Simulation summary

Calculations on Ta8MnMo in P-1 with DFT-r2SCAN yield a cell length a of 5.418 angstrom, a lattice constant b of 5.423 angstrom, a c of 6.347 angstrom, a ρ of 15.57 g cm⁻³, an avg. NN distance rNN of 2.716 angstrom and a d_min(Mn–first shell) of 2.712 angstrom. With DFT-r2SCAN, we obtain for ordered Sn0.5Ge0.5 in P3m1 (-0.75% equibiaxial strain in (11-20)) a cell length a of 4.301 angstrom, a c of 14.14 angstrom, a ρ of 5.576 g cm⁻³, an avg. NN distance rNN of 2.596 angstrom, a d_min(Ge–first shell) of 2.466 angstrom and a first-shell Ge bond distance (max.) of 2.650 angstrom. With DFT-r2SCAN, we obtain for Ti2Pt2Cu2InAl in P-4m2 a cell length a of 4.341 angstrom, a c of 6.389 angstrom, a ρ of 10.41 g cm⁻³ and an avg. NN distance rNN of 2.657 angstrom. With DFT-PBEsol, we obtain for PdFeOTe in P4/nmm (at 3 GPa) a cell length a of 3.846 angstrom, a c of 8.165 angstrom, a ρ of 8.412 g cm⁻³, an avg. NN distance rNN of 2.307 angstrom, a d_min(Pd–first shell) of 2.674 angstrom and a first-shell Pd bond distance (max.) of 2.719 angstrom. With r2SCAN+D3(BJ), we obtain for InHSe in P-1 a cell length a of 4.025 angstrom, a lattice constant b of 4.025 angstrom, a c of 10.54 angstrom, a ρ of 4.374 g cm⁻³ and an avg. NN distance rNN of 2.011 angstrom. With DFT-PBEsol, we obtain for Li3UO4 in I4/mmm a cell length a of 4.442 angstrom, a c of 8.377 angstrom, a ρ of 6.486 g cm⁻³, an avg. NN distance rNN of 2.071 angstrom, a d_min(O–first shell) of 2.002 angstrom and a first-shell O bond distance (max.) of 2.223 angstrom. Calculations on NaLiS in F-43m with DFT-r2SCAN yield a cell length a of 6.155 angstrom, a ρ of 1.766 g cm⁻³ and an avg. NN distance rNN of 2.665 angstrom. As measured, Sr2Ta2O7 (Cmcm) has a = 3.938, b = 27.199, c = 5.693 Å (on the paper's own axes). Calculations on strontium pyrotantalate in Cmcm (at 20 GPa) with DFT-r2SCAN yield a cell length a of 3.879 angstrom, a lattice constant b of 25.13 angstrom, a c of 5.502 angstrom, a ρ of 8.037 g cm⁻³ and an avg. NN distance rNN of 1.986 angstrom. With rVV10, we obtain for SbNTe in P2_1/c a cell length a of 8.757 angstrom, a lattice constant b of 4.797 angstrom, a c of 9.945 angstrom, a ρ of 4.230 g cm⁻³, an avg. NN distance rNN of 2.239 angstrom and a conventional-cell β of 98.13 degrees. With DFT-HSE06, we obtain for Ba2HfOS3 in Immm a cell length a of 4.130 angstrom, a lattice constant b of 5.039 angstrom, a c of 16.25 angstrom, a ρ of 5.551 g cm⁻³ and an avg. NN distance rNN of 2.592 angstrom. Experimentally, unstrained WC (hexagonal, MoC type, P-6m2) has a = 2.9, c = 2.831 Å. Experimentally, unstrained WC (hexagonal, P-6m2) has a density of 15.77 g/cm³ (theoretical). Calculations on hexagonal WC in P-6m2 (-1.5% biaxial strain in the (11-20) plane) with DFT-r2SCAN yield a cell length a of 2.886 angstrom, a c of 2.793 angstrom, a ρ of 15.95 g cm⁻³, an avg. NN distance rNN of 2.173 angstrom, a d_min(C–first shell) of 2.173 angstrom and a first-shell C bond distance (max.) of 2.187 angstrom. Calculations on NaBa4CuC2O10 in I-42m (at 12 GPa) with DFT-r2SCAN yield a cell length a of 5.611 angstrom, a c of 14.79 angstrom, a ρ of 5.848 g cm⁻³, an avg. NN distance rNN of 1.774 angstrom, a d_min(O–first shell) of 1.277 angstrom and a first-shell O bond distance (max.) of 1.800 angstrom. With DFT-r2SCAN, we obtain for VW in Fd-3m (+0.75% equibiaxial strain in (111)) a cell length a of 6.167 angstrom, a ρ of 13.30 g cm⁻³, an avg. NN distance rNN of 2.637 angstrom, a d_min(W–first shell) of 2.641 angstrom, a first-shell W bond distance (max.) of 2.680 angstrom and a lattice strain perpendicular to the (111) planes of -0.915 %. Calculations on CsRbHOCl in P1 with DFT-r2SCAN yield a cell length a of 4.482 angstrom, a lattice constant b of 4.488 angstrom, a c of 6.968 angstrom, a ρ of 3.284 g cm⁻³ and an avg. NN distance rNN of 2.105 angstrom. Calculations on GaAl3N3As in Pm (+0.8% uniaxial strain along [100]) with DFT-r2SCAN yield a cell length a of 5.412 angstrom, a lattice constant b of 3.318 angstrom, a c of 5.879 angstrom, a ρ of 4.209 g cm⁻³, an avg. NN distance rNN of 1.967 angstrom and a d_min(N–first shell) of 1.861 angstrom. Calculations on Sr2PAt in R-3m with DFT-r2SCAN yield a cell length a of 4.558 angstrom, a c of 24.04 angstrom, a ρ of 4.794 g cm⁻³, an avg. NN distance rNN of 3.183 angstrom and a Sr–neighbour distance averaged over the 3 closest atoms of 3.035 angstrom. With DFT-HSE06, we obtain for ZnCd2HgS4 in P-42m a cell length a of 5.779 angstrom, a c of 5.772 angstrom, a ρ of 5.333 g cm⁻³ and an avg. NN distance rNN of 2.438 angstrom. Calculations on Mn4FeGa in C2/m with DFT-PBEsol (remark: doubtful) yield a cell length a of 7.930 angstrom, a lattice constant b of 3.580 angstrom, a c of 5.010 angstrom, a ρ of 8.541 g cm⁻³, an avg. NN distance rNN of 2.435 angstrom and a Fe–neighbour distance averaged over the 12 closest atoms of 2.488 angstrom. With DFT-r2SCAN, we obtain for Sc2HfIr2 in P-3m1 a cell length a of 4.475 angstrom, a c of 5.680 angstrom, a ρ of 11.01 g cm⁻³, an avg. NN distance rNN of 2.759 angstrom, a d_min(Sc–first shell) of 2.790 angstrom and a first-shell Sc bond distance (max.) of 3.244 angstrom. Calculations on Si7C in Pmm2 (-1.6% axial strain in the [100] direction) with DFT-r2SCAN yield a cell length a of 3.577 angstrom, a lattice constant b of 7.362 angstrom, a c of 5.191 angstrom, a ρ of 2.534 g cm⁻³, an avg. NN distance rNN of 2.133 angstrom and a d_min(Si–first shell) of 1.937 angstrom. Calculations on TiAuIn2 in P4/mmm with DFT-r2SCAN yield a cell length a of 4.323 angstrom, a c of 4.094 angstrom, a ρ of 10.29 g cm⁻³, an avg. NN distance rNN of 2.977 angstrom and an In–neighbour distance averaged over the 12 closest atoms of 3.004 angstrom. With DFT-HSE06, we obtain for Cu2CdSiSe3Te in Cm a cell length a of 8.317 angstrom, a lattice constant b of 8.247 angstrom, a c of 6.927 angstrom, a ρ of 5.456 g cm⁻³, an avg. NN distance rNN of 2.410 angstrom and a conventional-cell β of 125.9 degrees. Calculations on VMn2Si in Fm-3m (at 7.5 GPa) with DFT-r2SCAN yield a cell length a of 5.564 angstrom, a ρ of 7.285 g cm⁻³, an avg. NN distance rNN of 2.409 angstrom and an average distance from the Mn site to its 8 nearest neighbors of 2.409 angstrom. With DFT-r2SCAN, we obtain for Hg3ZnTe4 in Pm a cell length a of 7.500 angstrom, a lattice constant b of 4.546 angstrom, a c of 7.902 angstrom, a ρ of 7.258 g cm⁻³, an avg. NN distance rNN of 2.750 angstrom and a conventional-cell β of 90.02 degrees.